hybrid DFT (HSE06) predicts that Ag3AuNi2 in P4/mmm, #123 has a calculated E_gap of 0.00 eV.
optB88-vdW predicts that ZrLaN2I in P2_1/m, #11 (2 GPa) has a calculated E_gap of 1.95 eV.
DFT (r2SCAN) predicts that Pd2Ta3 in I4/mmm, #139 (-1% (001) biaxial strain) has a calculated E_gap of 0.00 eV.
r²SCAN0 gives YLi2SbTe4 in P2/m, #10 a calculated E_gap of 2.05 eV.
DD-r²SCANH gives MgB2SeS3 in Cm (+1.5% biaxial strain in the (100) plane) a calculated E_gap of 3.36 eV.
optPBE-vdW gives Fr5CuO2Se in P4/mmm (on the lattice of Fr5CuO2Po) (remark: doubtful: the gap is so narrow that the bands may be crossed or inverted) a calculated E_gap of 0.13 eV.
hybrid DFT (HSE06) gives VMo2HfC4 in I4/mmm, #139 a calculated E_gap of 0.00 eV.
hybrid DFT (HSE06) gives Pt2Al3 in I4/mmm (on the lattice of Co2Al3) a calculated E_gap of 0.00 eV.
hybrid DFT (HSE06) predicts that SnCd2Rb2Te4 in C2/m, #12 has a calculated E_gap of 1.51 eV.
WC gives CuAt in F-43m, #216 a calculated E_gap of 0.00 eV.
OFR2 gives In2Ag2Se3S in Pm, #6 (ε_[010] = +2%, uniaxial) a calculated E_gap of 0.00 eV.
M05-2X gives Ba6S5Te in C2/m, #12 a calculated E_gap of 4.90 eV.
SOGGA gives NiPdScMg in F-43m, #216 a calculated E_gap of 0.00 eV.
DFT (r2SCAN) predicts that Fe2RuAl3 in P4/mmm (remark: doubtful: it relaxed to a cell whose proportions differ from the given one's by over 8%) has a calculated E_gap of 0.00 eV.
DFT-PBEsol gives GaIrS in Pmn2_1, #31 a calculated E_gap of 0.60 eV.
HISS gives Pb4SSe2Te in P2/m a calculated E_gap of 0.67 eV.
GW (G₀W₀@PBE) predicts that SrAg2PbCl6 in R-3 (at 3 GPa) has a calculated E_gap of 4.65 eV.
hybrid DFT (HSE06) gives Al3Mg in I4/mmm, #139 (cell parameters taken from VAl3) a calculated E_gap of 0.00 eV.
hybrid DFT (HSE06) gives NiIrZrZn in F-43m, #216 (cell parameters taken from MgZrIrNi) a calculated E_gap of 0.00 eV.
hybrid DFT (HSE06) predicts that Al2LaCaSi2 in P-3m1, #164 has a calculated E_gap of 0.00 eV.
hybrid DFT (HSE06) gives ZrSrP2O8 in C2/m, #12 a calculated E_gap of 5.88 eV.
hybrid DFT (HSE06) predicts that wurtz-stannite CdAg2SiS4 (+3.6% [010]/[100] shear strain) has a calculated E_gap of 2.20 eV. When unstrained CdAg2SiS4 (Pmn21) is measured, the band gap is 2.56 eV (powder, diffuse reflectance).
DD-RSH-CAM predicts that POF in P21 has a calculated E_gap of 7.56 eV.
MS2 gives KVCl6 in F-43m a calculated E_gap of 1.16 eV.